We ran PBEsol on tetragonal BaSr$_{2}$Nb$_{3}$O$_{9}$ in P4/mmm, #123 and found that its mean atomic volume is 13.2 Å3/atom. When tetragonal Bi$_{2}$MnAlO$_{6}$ in P4/mmm, #123 is calculated with PET-OMat-S (machine-learned potential), the mean atomic volume is 11.4 Å3/atom. We ran PBE on TiPdSi2 in Pmn21 (+2% uniaxial strain along [100]) and found that its mean atomic volume is 14.6 Å3/atom. We ran PBE on orthorhombic ordered CdS$_{0.5}$Se$_{0.5}$ in Pmn2$_{1}$, #31 and found that its mean atomic volume is 27.9 Å3/atom. We ran CHGNet 0.3.0 (machine-learned potential) on β-copper pyrophosphate (ε$_{biax}$ = -1% in the (100) plane) (remark: not the ground state) and found that its mean atomic volume is 11.3 Å3/atom. Experimentally, unstrained Cu2P2O7 (C2/m) has a volume of 10.91 Å³/atom (diffraction). When hexagonal BaAu$_{2}$ in P6/mmm, #191 is calculated with TPSS, the mean atomic volume is 27.9 Å3/atom. In experiments on it, the volume is 27.44 Å³/atom (diffraction). We ran rev-vdW-DF2 on tetragonal MgCu$_{2}$O$_{3}$ in P4mm, #99 (under 12 GPa pressure) and found that its mean atomic volume is 9.4 Å3/atom. In the lab, MgCu2O3 (Pmmn) at ambient pressure shows a volume of 9.94 Å³/atom (diffraction). When CsTlF3 in Fm-3m is calculated with LDA, the mean atomic volume is 20.3 Å3/atom. When tetragonal TiNiCu$_{2}$Al$_{8}$ in P422, #89 (ε$_{biax}$ = -2.4% in the (110) plane) is calculated with EAM (force field), the mean atomic volume is 16.6 Å3/atom. When cubic CsKNiF$_{6}$ in F$\bar{4}$3m, #216 is calculated with PBE, the mean atomic volume is 19.0 Å3/atom. We ran PBEsol on rock-salt ZrN in Fm-3m and found that its mean atomic volume is 11.8 Å3/atom. Measurements on ZrN (Fm-3m) find a volume of 11.99 Å³/atom (diffraction). We ran PBEsol on orthorhombic NiFe in Fmmm, #69 (uniaxially strained by +1% along [100]) and found that its mean atomic volume is 10.8 Å3/atom. In the lab, unstrained NiFe (P4/mmm) shows a volume of 11.49 Å³/atom (diffraction). When monoclinic BaSb$_{2}$Co$_{2}$O$_{7}$ in C2, #5 is calculated with PBE+U, the mean atomic volume is 18.5 Å3/atom. We ran PBE on antifluorite lithium oxide and found that its mean atomic volume is 8.3 Å3/atom. Measurements on it find a volume of 8.19 Å³/atom (diffraction). When MgZnTe2 in P3m1 is calculated with MACE-MPA-0+D3(BJ) (machine-learned potential), the mean atomic volume is 31.0 Å3/atom. We ran rev-vdW-DF2 on orthorhombic In$_{3}$NSb$_{2}$ in Immm, #71 and found that its mean atomic volume is 23.4 Å3/atom. When TiSe2O6 in P21/c is calculated with PBE, the mean atomic volume is 15.1 Å3/atom. Experiment gives TiSe2O6 (P21/c) a volume of 13.75 Å³/atom (diffraction). When rhombohedral SnGeO$_{3}$ in R32, #155 is calculated with MACE-MPA-0+D3(BJ) (machine-learned potential), the mean atomic volume is 12.6 Å3/atom. We ran SCAN on orthorhombic HgGeSe$_{2}$ in Pmn2$_{1}$, #31 (ε$_{biax}$ = +1.2% in the (001) plane) (remark: doubtful: it relaxed to a cell whose proportions differ from the given one's by over 8%) and found that its mean atomic volume is 25.6 Å3/atom. We ran PET-OMat-S (machine-learned potential) on tetragonal Fe$_{4}$Mn in I4/mmm, #139 and found that its mean atomic volume is 11.3 Å3/atom. We ran PBE+U on trigonal SrCr$_{2}$Ge$_{2}$O$_{8}$ in P$\bar{3}$, #147 and found that its mean atomic volume is 16.2 Å3/atom. When orthorhombic tantalum pentoxide (Ta$_{2}$O$_{5}$) in Pmm2, #25 is calculated with MACE-MPA-0+D3(BJ) (machine-learned potential) (remark: doubtful), the mean atomic volume is 12.6 Å3/atom. Experiment gives Ta2O5 (Pmmm) a volume of 12.73 Å³/atom (diffraction). When rhombohedral ZrTaC$_{2}$ in R$\bar{3}$m, #166 is calculated with PBEsol, the mean atomic volume is 11.7 Å3/atom. When Sn3SSe2 in Immm is calculated with PBEsol, the mean atomic volume is 25.3 Å3/atom. We ran PBEsol on CrB4 in Pnnm and found that its mean atomic volume is 7.2 Å3/atom. When CrB4 (Immm) is measured, the volume is 7.48 Å³/atom (293 K, diffraction). When Ga2AlInAs3Sb in Pmm2 (-1.5% biaxial strain in the (010) plane) is calculated with PBEsol, the mean atomic volume is 24.9 Å3/atom. When HgPb2Sn in Cm is calculated with PET-OMat-S (machine-learned potential) (remark: doubtful), the mean atomic volume is 29.7 Å3/atom. We ran rev-vdW-DF2 on hexagonal ordered W$_{0.5}$Mo$_{0.5}$S$_{2}$ in P$\bar{6}$m2, #187 and found that its mean atomic volume is 18.0 Å3/atom. When monoclinic ordered Zn$_{1.5}$Mg$_{1.5}$N$_{2}$ in P2/m, #10 is calculated with PBEsol, the mean atomic volume is 12.0 Å3/atom. We ran RPBE on tetragonal HfVO$_{4}$ in P$\bar{4}$m2, #115 and found that its mean atomic volume is 10.8 Å3/atom. We ran r2SCAN+rVV10 on full-Heusler TaFe$_{2}$Al in Fm$\bar{3}$m, #225 and found that its mean atomic volume is 12.5 Å3/atom. We ran SevenNet-l3i5 (machine-learned potential) on YTaO4 in P-4m2 and found that its mean atomic volume is 11.6 Å3/atom. Measurements on YTaO4 (P2/c) find a volume of 12.21 Å³/atom (diffraction).